{"formula": "vacancy-ordered double perovskite Cs2PtCl6", "xc": "DFT-PBEsol", "calculated band gap Eg [eV]": 1.96, "expt.": "optical gap = 2.16 eV (powder)"}
{"formula": "InGaAl2N4", "sg": "Pm", "xc": "DFT-PBEsol", "calculated band gap Eg [eV]": 1.53}
{"formula": "TaW2Ge2Si4", "sg": "Cm", "case": "(010) surface, 9.2 Å thick film", "xc": "DFT (r2SCAN)", "calculated band gap Eg [eV]": 0.00}
{"formula": "chalcopyrite AgInSe2", "sg": "I-42d", "case": "(110) surface, 8.6 Å film", "xc": "LAK", "calculated band gap Eg [eV]": 1.60, "expt.": "bulk AgInSe2 (chalcopyrite, I-42d): band gap = 1.24 eV (300 K)"}
{"formula": "ZrTiGe2Si2", "sg": "C2", "xc": "DFT (r2SCAN)", "calculated band gap Eg [eV]": 0.00}
{"formula": "InGa2P3", "sg": "Imm2", "case": "(100) surface, 7.9 Å thick film", "xc": "HSE06@PBE", "calculated band gap Eg [eV]": 1.97}
{"formula": "zincblende FeN", "sg": "F-43m", "case": "(110) surface, 8.9 Å thick film", "xc": "DFT (r2SCAN)", "remark": "doubtful", "calculated band gap Eg [eV]": 0.00}
{"formula": "Ru", "case": "(0001)-cut slab, ~11 Å thick", "xc": "LDA (VWN)", "calculated band gap Eg [eV]": 0.00}
{"formula": "orthorhombic TiNiSi", "case": "(100) surface, 12.3 Å thick film", "xc": "DFT (LDA)", "calculated band gap Eg [eV]": 0.00}
{"formula": "AlB3Sb4", "sg": "P-43m", "xc": "PBEsol+D3", "calculated band gap Eg [eV]": 0.00}
{"formula": "WMo6", "sg": "C2/m", "case": "(001) surface, 10.4 Å thick film", "xc": "DFT-PBE", "calculated band gap Eg [eV]": 0.00}
{"formula": "BiSbTe3", "sg": "C2/m", "case": "ultrathin sheet, layer count 1", "xc": "HSE06@PBE", "calculated band gap Eg [eV]": 1.21}
{"formula": "WMo3", "sg": "R-3m", "case": "(0001) surface, 5.5 Å film", "xc": "DFT-PBEsol", "calculated band gap Eg [eV]": 0.00}
{"formula": "SrSi2", "sg": "R-3m", "case": "(11-20) surface, 7.8 Å thick film", "xc": "DFT-PBEsol", "calculated band gap Eg [eV]": 0.00, "expt.": "bulk SrSi2 (SrSi2 type, P4332): band gap = 0.04 eV (thermal gap from carrier density at 180-300 K, Hall carrier density)"}
{"formula": "Sc3BSn", "sg": "R-3m", "xc": "DFT-PBEsol", "calculated band gap Eg [eV]": 0.00}
{"formula": "ZrHfCl6", "sg": "P-31m", "xc": "DFT (r2SCAN)", "remark": "doubtful: so small a gap may close between the k-points", "calculated band gap Eg [eV]": 0.10}
{"formula": "TiSi", "case": "(010)-cut slab, approx. thickness 7 Å, Cu instead of the outermost Si", "xc": "HSE03", "calculated band gap Eg [eV]": 0.00}
{"formula": "PbCdSe2", "sg": "P4/mmm", "xc": "DFT (LDA)", "calculated band gap Eg [eV]": 0.00}
{"formula": "ScInAl2N4", "sg": "Pm", "xc": "GW (G0W0 from PBEsol)", "calculated band gap Eg [eV]": 3.26}
{"formula": "Na6SbBi", "sg": "P-6m2", "case": "(11-20) surface, 5.4 Å thick film", "xc": "DFT (LDA)", "calculated band gap Eg [eV]": 0.40}
{"formula": "RbNaH2O2", "sg": "Pm", "xc": "HSE06@PBE", "calculated band gap Eg [eV]": 4.23}
{"formula": "Ga3PAs2", "sg": "P63mc", "case": "(10-10) surface, 3.4 Å film", "xc": "HSE06@PBE", "calculated band gap Eg [eV]": 2.62}
{"formula": "cubic antiperovskite Na3OCl", "xc": "HSE06@PBE", "calculated band gap Eg [eV]": 3.67}
{"formula": "zincblende BP", "case": "(110) surface, 9.6 Å thick film", "xc": "HSE06@PBE", "calculated band gap Eg [eV]": 1.21, "expt.": "bulk BP (zinc blende, F-43m): band gap = 2.0 eV"}